Q: What does DFT (LDA) give for CdSiS2 in #187?
A: The elastic constant C44 is 22.05 GPa.

Task: estimate the DFT-PBEsol result for VMo3Ge4Si4 in #44.
Answer: volume 13.9 Å³/atom

Q: What does PET-OMat-S (machine-learned potential) give for Ti2AlAs3 in P-6m2?
A: The volume is 18.1 Å³/atom.

Task: estimate the DFT-PBE result for hexagonal Ti3Sn (sheared by +3% between the [11-20] and [0001] axes).
Answer: density of states within about 0.2 eV of the Fermi level 1.035 states/eV per atom

Q: What does DFT-PBE give for PrFe4Si2 in #62?
A: The lattice constant a is 11.96 Å, the lattice constant b is 4.061 Å and the lattice constant c is 8.728 Å.

Task: estimate the HSE06@PBE result for SnGe2N4 in Imma (+2% biaxial strain in the (001) plane).
Answer: calculated smallest direct gap 1.525 eV

Task: estimate the DFT-PBEsol result for PtHg2 in #123 (uniaxial [110] strain of -3%).
Answer: volume 21.8 Å³/atom
In experiments on unstrained PtHg2 (P4/mmm), the volume is 21.33 Å³/atom (diffraction).

Q: What does DFT-PBE give for Co3NiSi8 in #166?
A: The volume is 12.9 Å³/atom.

Task: estimate the PET-OMat-S (machine-learned potential) result for Cu3Se2Te in P3m1 (+1% biaxial strain in the (0001) plane).
Answer: energy relative to the unstrained cell 1.508 meV/atom and mean in-plane stress, positive in tension 1.127 GPa

Task: estimate the PBE+D3 result for AsTe in Fm-3m (+2.4% uniaxial strain along [111]) (remark: without LO-TO splitting).
Answer: highest zone-center phonon 141 cm-1

Task: estimate the DFT-PBEsol result for Mn2PtNi5 in P4/mmm.
Answer: volume 11.5 Å³/atom

Task: estimate the DFT-PBE result for NaYbSe2 in #166 (uniaxial [1-100] strain of -1%) (remark: 4f levels left out).
Answer: energy relative to the unstrained cell 0.670 meV/atom and uniaxial stress, positive in tension -0.796 GPa